PbS (space group Amm2) by r2SCAN-L → volume per atom 31 Å3/atom [measured: PbS (Fm-3m): volume 26.15 Å³/atom (diffraction)]
BaMn<sub>2</sub>F<sub>6</sub> (space group P-31m) by DFT (PBEsol) → volume per atom 16 Å3/atom
Ga4P3As (space group I-42m) by PET-OMat-S (machine-learned potential) → volume per atom 22 Å3/atom
TaTiSi<sub>3</sub>C<sub>5</sub> (space group Cm), uniaxially strained by -1% along [001] by r2SCAN meta-GGA → volume per atom 12 Å3/atom
Li<sub>2</sub>Tl<sub>2</sub>SiS<sub>6</sub> (space group Cc) by HSE06 hybrid DFT → volume per atom 23 Å3/atom
tetragonal AgInSe<sub>2</sub> by LAK → volume per atom 30 Å3/atom [measured: volume 27.27 Å³/atom (diffraction)]
dhcp Al (space group P6<sub>3</sub>/mmc), biaxial ε<sub>∥</sub> = +0.75%, (0001) plane by DFT (PBEsol) → volume per atom 16 Å3/atom [measured: unstrained Al (Fm-3m): volume 16.41 Å³/atom (diffraction)]
Ruddlesden-Popper Sr2SnO4 (space group I4/mmm), -2% uniaxial strain along [110] by HSE06 hybrid DFT → volume per atom 15 Å3/atom
fcc Kr (space group Fm-3m) by PET-OMat-S+D3(BJ) (machine-learned potential) → volume per atom 52 Å3/atom
Co<sub>2</sub>Pd<sub>2</sub>Cu (space group I4mm) by PET-OMat-S (machine-learned potential) → volume per atom 13 Å3/atom
C<sub>4</sub>H<sub>6</sub>N<sub>6</sub>O<sub>3</sub> (space group C2/c) by rVV10 → volume per atom 9 Å3/atom [measured: volume 9.76 Å³/atom (100 K, diffraction)]
Mn<sub>6</sub>B<sub>2</sub>Si (space group Immm), biaxial ε<sub>∥</sub> = -1.6%, (100) plane by r2SCAN meta-GGA → volume per atom 9 Å3/atom
MgCdZnSe<sub>3</sub> (space group P6<sub>3</sub>mc) by PET-OMat-S (machine-learned potential) → volume per atom 27 Å3/atom
LiZn<sub>5</sub>Ga<sub>4</sub> (space group R-3m) by DFT (PBEsol) (remark: doubtful: it relaxed to a cell whose proportions differ from the given one's by over 8%) → volume per atom 16 Å3/atom
KNi<sub>2</sub>Se<sub>2</sub> (space group I4/mmm) by HSE06 hybrid DFT (remark: doubtful: it relaxed to a cell whose proportions differ from the given one's by over 8%) → volume per atom 21 Å3/atom [measured: volume 20.49 Å³/atom (diffraction)]
Co3Ga2In2 (space group R-3m) by PET-OMat-S (machine-learned potential) → volume per atom 15 Å3/atom
kesterite Cu2ZnGeS4 (space group I-4) by PET-OMat-S (machine-learned potential) → volume per atom 19 Å3/atom
Ca<sub>8</sub>CuNi<sub>3</sub> (space group Pm) by r2SCAN meta-GGA → volume per atom 29 Å3/atom
MnMo<sub>7</sub> (space group P4/mmm), biaxial ε<sub>∥</sub> = +0.8%, (100) plane by DFT (PBEsol) → volume per atom 15 Å3/atom
TaIr (space group Pm-3m) by DFT (PBEsol) → volume per atom 16 Å3/atom [measured: TaIr (Pmma): volume 15.47 Å³/atom (diffraction)]
V<sub>2</sub>AlC MAX phase (space group P6<sub>3</sub>/mmc), biaxial ε<sub>∥</sub> = -0.8%, (11-20) plane by PET-MAD-S 1.6 (machine-learned potential) → volume per atom 12 Å3/atom
ordered Si<sub>0.125</sub>Ge<sub>0.875</sub> (space group P-4m2) by DFT (PBEsol) → volume per atom 23 Å3/atom
Fe<sub>3</sub>PtPd<sub>2</sub>Ni<sub>2</sub> (space group Amm2) by DFT (PBEsol) → volume per atom 13 Å3/atom
TlUF<sub>6</sub> (space group R-3) by r2SCAN meta-GGA → volume per atom 17 Å3/atom
Ti<sub>3</sub>Sn (space group Pm-3m), biaxial ε<sub>∥</sub> = -2.4%, (110) plane by MS-B86bl → volume per atom 17 Å3/atom
Nb<sub>2</sub>MoWSe<sub>8</sub> (space group Pm), biaxial ε<sub>∥</sub> = +1%, (001) plane by GFN1-xTB (tight binding) (remark: doubtful: it relaxed to a cell whose proportions differ from the given one's by over 8%) → volume per atom 19 Å3/atom
Cs<sub>2</sub>NiF<sub>6</sub> (space group Fm-3m) by PET-OMat-S (machine-learned potential) → volume per atom 21 Å3/atom
CuPN<sub>2</sub> (space group I-42d), biaxial ε<sub>∥</sub> = +1.6%, (100) plane by PET-OMat-S (machine-learned potential) → volume per atom 10 Å3/atom
3R-WS<sub>2</sub>, uniaxially strained by +0.5% along [1-100] by SevenNet-l3i5+D3(BJ) (machine-learned potential) → volume per atom 17 Å3/atom [measured: unstrained WS2 (R3m): volume 17.74 Å³/atom (diffraction)]
SrTiV<sub>2</sub>O<sub>8</sub> (space group P-3m1), biaxial ε<sub>∥</sub> = +3.6%, (11-20) plane by r2SCAN meta-GGA → volume per atom 15 Å3/atom
CoPt<sub>4</sub>Ni<sub>3</sub>Si<sub>4</sub> (space group Pm) by r2SCAN meta-GGA → volume per atom 13 Å3/atom
alpha-TiPt, uniaxially strained by +3% along [010] by DFT (PBEsol) → volume per atom 15 Å3/atom [measured: unstrained TiPt (Pm-3m): volume 16.26 Å³/atom (diffraction)]